Simulation summary

- Sc2AgGa3 (#25): DFT (PBEsol) (remark: without LO-TO splitting) highest phonon wavenumber at q = 0 (without LO–TO splitting) 249 cm^-1
- MgYNiCu (#216): DFT-LDA mean density of states in a window of roughly ±0.2 eV centred on E_F 0.624 states/eV per atom, average Fermi velocity 5.527 10⁵ m/s
- Ca2BeN2 (#139): r2SCAN meta-GGA highest zone-center phonon frequency of the computed cell 1229 cm^-1
- TaNb3V4Al4 (Pmm2): SevenNet-0 (machine-learned potential) (remark: doubtful: it relaxed to a cell whose proportions differ from the given one's by over 8%) enthalpy of formation -0.23 eV/atom
- half-Heusler VFeSb, under uniaxial strain of +1.5% in the [001] direction, other dimensions fixed: PBEsol0 calculated minimum direct energy gap 2.742 eV
- TiO (P-62m), +4.5% biaxial strain in the (0001) plane, other dimensions held: DFT-LDA mean density of states in a window of roughly ±0.2 eV centred on E_F 0.187 states/eV per atom
- MoPd3 (#139): r2SCAN meta-GGA elastic modulus C13 182.5 GPa, elastic modulus C33 319.0 GPa, elastic modulus C44 127.5 GPa, Poisson's ratio (Voigt–Reuss–Hill average) 0.320, polycrystalline longitudinal sound velocity 5.532 km s⁻¹, isotropic aggregate V_S 2.846 km s⁻¹
- CoSn2 (I4/mcm): DFT (PBEsol) ρ_0 × λ (∥ c) 19.79 10⁻¹⁶ Ω m²
- BaGaAlTe4 (#125): r2SCAN meta-GGA enthalpy of formation -1.02 eV/atom
- Nb4Si3GeTe4 (#121): r²SCAN+rVV10 (remark: doubtful: it includes the strain energy of another functional's geometry) enthalpy of formation -0.52 eV/atom
- AlIn3Te4 (#97): MS0 (remark: doubtful: the cell and its end members may not have kept one structure) energy of mixing ΔE_mix (reference states: InTe and AlTe, both in space group I4/mcm) 101.2 meV/atom
- Bi2Te2O7 (C2/m): DFT (PBEsol) lowest optical-branch frequency at the BZ center (negative for an imaginary mode) -72.69 cm^-1, mean electronic dielectric constant ε_∞ 5.467, directionally averaged long-wavelength refractive index 2.338
- Mo3Rh (Pm-3n): SevenNet-0 (machine-learned potential) incompressibility 280 GPa
- BeCd3S2Se2 (#160), +1% biaxial strain in (10-10), no Poisson relaxation: RS-DDH calculated minimum direct energy gap 1.900 eV
- MnNiPdSe6 (#149): HSE06 hybrid DFT (remark: not the ground state; doubtful: it includes the strain energy of another functional's geometry) enthalpy of formation -0.35 eV/atom
- 4H-Cu (P63/mmc): DFT (PBEsol) ρ_0 × λ (∥ c) 6.985 10⁻¹⁶ Ω m², energy relative to fcc 1.80 meV/atom
- Pb3ZnSe4 (#121): r2SCAN meta-GGA (remark: doubtful) electron effective mass m* 0.58 m₀
- Sb2B3P4As (#160): HSE06 hybrid DFT calculated E_g 0.00 eV
- MgNbPt2 (P4/mmm): HSE06 hybrid DFT enthalpy of formation -0.87 eV/atom
- Rb3YCl6 (#148), using the Rb3YBr6 cell parameters: HLE16 calculated E_g 5.55 eV
- VPtGa (#216): r2SCAN meta-GGA average volume per atom 16.6 Å³/atom
- TaW2Mo3 (#123): r2SCAN meta-GGA calculated E_g 0.00 eV
- cubic CsCdCl3 (Pm-3m): SevenNet-0+D3(BJ) (machine-learned potential) average volume per atom 29.4 Å³/atom [lab value: volume = 28.12 Å³/atom (diffraction)]
- SrTiF5 (C2/c): DFT-LDA maximum spin magnetic moment on a single atom 0.887 Bohr magnetons
- HfW2Si6 (#21): PET-OMat-S (machine-learned potential) (remark: without LO-TO splitting) highest phonon wavenumber at q = 0 (without LO–TO splitting) 410 cm^-1
- IrNi (#123): DFT (PBEsol) θ_D from the mean sound velocity 423.0 K
- Cs2SiClBr5 (#107): DD-r²SCANH calculated E_g 4.82 eV
- B2 VRu, under uniaxial strain of +4.5% in the [111] direction, other dimensions fixed: HISS calculated E_g 0.00 eV [lab value: unstrained VRu (CsCl type, Pm-3m): band gap = 0 eV (a metal, no gap)]
- Cs2GaCl5 (#107): r2SCAN meta-GGA enthalpy of formation -1.88 eV/atom
- CaPt3Al2 (#191): MACE-MPA-0 (machine-learned potential) incompressibility 124 GPa
- FrYSe2 (#166): PET-MAD-S 1.6 (machine-learned potential) average volume per atom 33.9 Å³/atom
- V2MoCu (Fm-3m): r²SCAN+SOC calculated E_g 0.00 eV